When unstrained In2Ge2O7 (C2/m) is measured, the band gap is 4.43 eV. HSE06@PBE gives thortveitite-type In2Ge2O7 in C2/m (+3% biaxial strain in the (001) plane, other dimensions held) a theoretical smallest direct gap of 3.217 eV.

PBE0@PBE predicts that ordered Sn0.5Ge0.5O in #129 (+3% strain along [110], no Poisson relaxation) has a theoretical band gap of 2.39 eV.

PBE gives Ba2SbTaO6 in #123 (under 8 GPa) (remark: doubtful) a density of states within about 0.2 eV of the Fermi level of 0.132 states/eV per atom.

LDA predicts that Cs4AlVP4 in I222 has a volume of 30.9 Å³ per atom.

As measured, CsCl (Pm-3m) has a highest zone-centre phonon of 101 cm⁻¹ (film, far-infrared transmission). PBE predicts that rock-salt caesium chloride (remark: without LO-TO splitting) has a highest zone-center phonon frequency of 88 cm⁻¹.

SevenNet-0 (machine-learned potential) predicts that La4O4SSe in #10 (biaxial ε_∥ = +2.4%, (001) plane) has an energy relative to the unstrained cell of 10.05 meV/atom and a mean in-plane stress, positive in tension of 3.186 GPa.

Measurements on FeF2 (amorphous) find a saturation moment per atom of 1.3 μB (film, approximate; saturated at high field, below 21 K, magnetization). r2SCAN+rVV10 gives rutile ferrous fluoride in #136 a net magnetic moment of 0.00 μB per atom.

PET-MAD-S 1.6+D3(BJ) (machine-learned potential) predicts that InGa3S4 in P3m1 has a bulk modulus of 38 GPa.